First-principles data

alpha-germanium selenide [Pnma, orthorhombic], nanosheet, 2 layers
functional: DFT (LDA)
ionisation energy: 4.77 eV
experimental value: GeSe (orthorhombic (GeS-type, Pnma)): ionisation energy = 5.47 eV (photoemission)

Cl2 O2 Pb1 Sn1 [Pc, monoclinic], nanosheet, 1 layer
functional: optB88-vdW
ionisation energy: 7.14 eV

ZrTi3O8 [Cmmm], (100) surface, 9.9 Å film
functional: DFT-PBE
ionisation energy: 7.33 eV

tetragonal LaOBiS2, nanosheet, 2 layers
functional: PBE+D3(BJ)
ionisation energy: 5.17 eV

anatase HfO2 [I41/amd], (100) surface, 8.0 Å film
functional: DFT-PBE
ionisation energy: 6.71 eV

Zr3SnS8 [P-3m1], sheet, 1 layer
functional: PBE+D3(BJ)
ionisation energy: 6.51 eV

Au1 Sb1 Te2 [R3m, rhombohedral], (11-20) slab, 4.1 Å film
functional: PBE+D3(BJ)
ionisation energy: 4.01 eV

anticotunnite sodium sulfide, (001) slab, 16.6 Å film
functional: DFT (r2SCAN)
ionisation energy: 4.08 eV

Al1 As4 Ga3 [P3m1, trigonal], (11-20) slab, 8.0 Å film
functional: DFT-PBEsol
ionisation energy: 5.30 eV

Cd1 Hg3 Te6 Zn2 [Cm, monoclinic], (010) slab, 20.1 Å film
functional: DFT-PBEsol
ionisation energy: 4.97 eV

Ge1 N2 O1 Si1 [P2_1, monoclinic], (100) slab, 9.6 Å film
functional: DFT-PBEsol
ionisation energy: 6.79 eV

chalcopyrite copper indium sulfide [I-42d, tetragonal], (110) slab, 9.9 Å film
functional: PBE+D3
ionisation energy: 5.09 eV
experimental value: CuInS2 (I-42d): ionisation energy = 5.05 eV

sodium zinc antimonide [P4/nmm, tetragonal], (100) slab, 11.0 Å film
functional: DFT (LDA)
ionisation energy: 3.51 eV

Ba2CaMoO6 [Fm-3m], (110) surface, 8.9 Å film
functional: DFT-PBEsol
ionisation energy: 5.16 eV

Br1 S1 W1 [F-43m, cubic], (001) slab, 10.1 Å film
functional: PW91
ionisation energy: 4.67 eV

β-hafnium nitride iodide, nanosheet, 2 layers
functional: DFT (LDA)
ionisation energy: 5.20 eV